Measurements on La2Cu2In (P4/mbm) find a volume of 24.39 Å³/atom (diffraction). When La₂Cu₂In (P4/mbm) is calculated with r2SCAN, the volume is 24 Å³ per atom.

We ran r2SCAN on Mn2CuAl3 (Cmmm) and found that its volume is 13 Å³ per atom.